Calculated properties

crystal & space group & case & functional & remark & result & lab value \\
\hline
NdAlO3 & R-3c & - & LDA & - & low-frequency dielectric constant 22.8 & static permittivity 22.5 (approximate) \\
double perovskite cesium sodium iron chloride & - & cell and atomic positions from r²SCAN+U+rVV10 & HLE17 & - & computed smallest direct gap 1.59 eV & band gap 2.07 eV \\
tetragonal scheelite bismuth orthovanadate & - & - & r²SCAN+D4 & - & average volume per atom 12.6 Å³/atom & BiVO4 (Pbcn): volume 13.46 Å³/atom (diffraction) \\
B2 CoAl & Pm-3m & - & vdW-DF3-opt2 & - & net magnetization 0.00 μ_B/atom & - \\
antifluorite dirubidium sulfide & - & - & r²SCAN+D3 & - & computed smallest direct gap 2.81 eV & - \\
orthorhombic holmium ferrite & Pnma, #62 & - & revPBE & of the electrons alone, at long wavelengths & refractive index (RI) 3.22; optical anisotropy Δn 0.178 & size of the birefringence 0.042 (orthorhombic perovskite, at 633 nm) \\
rhombohedral Sn$_{4}$As$_{3}$ & R$\bar{3}$m, #166 & - & PBEsol, harmonic, on the crystal relaxed again in that & without LO-TO splitting & top zone-centre optical mode 165 cm^-1 & Sn4As3 (R3m): highest zone-centre phonon 178 cm⁻¹ (single crystal, polarized Raman) \\
full-Heusler Pd$_{2}$TiSn & - & - & vdW-DF-cx & - & net magnetization 0.00 μ_B/atom & - \\
cubic perovskite potassium zinc trifluoride & - & - & revPBE & - & C33 98.4 GPa; C44 31.0 GPa; C66 31.0 GPa & C44 38.1 GPa \\
aragonite calcium carbonate & - & at the r2SCAN geometry & r²SCAN with independent particles and r²SCAN's gap & - & optical dielectric constant 2.96 & CaCO3 (calcite, R-3c): electronic permittivity 2.182 (along c, extrapolated from visible refractive index, refractive index dispersion) \\
orthorhombic chromium(III) oxide chloride & Pmmn, #59 & - & MS2 & - & bulk modulus K 31 GPa & bulk modulus 29 GPa (orthorhombic FeOCl-type layered ambient phase, single crystal, single-crystal x-ray diffraction in diamond anvil cell) \\
trigonal bismuth tellurium iodide & P3m1, #156 & - & rev-vdW-DF2 & without LO-TO splitting & top zone-centre optical mode 147 cm^-1 & highest zone-centre phonon 150 cm⁻¹ (trigonal layered ambient-pressure phase, single crystal, polarised Raman spectroscopy) \\
galena (PbS) & Fm-3m & - & B3LYP & negative for an imaginary frequency, so the structure is unstable in this method & zone-center transverse-optic mode frequency ω$_{TO}$ -55.3 cm^-1 & zone-centre TO phonon 67 cm⁻¹ (NaCl type, 77 K) \\
orthorhombic GdNi & Cmcm, #63 & - & r²SCAN+rVV10 & - & average volume per atom 20.0 Å³/atom & volume 20.66 Å³/atom (diffraction) \\
o-terbium manganite & - & - & r²SCAN+U & the highest of several in any direction; with HSE06's ε∞ & ν$_{LO}$(Γ) 703 cm^-1 & - \\
BaEr2ZnO5 & Pnma & - & B3LYP & - & low-frequency dielectric constant 20.8 & static permittivity 16.3 (ceramic, at 9.9 GHz) \\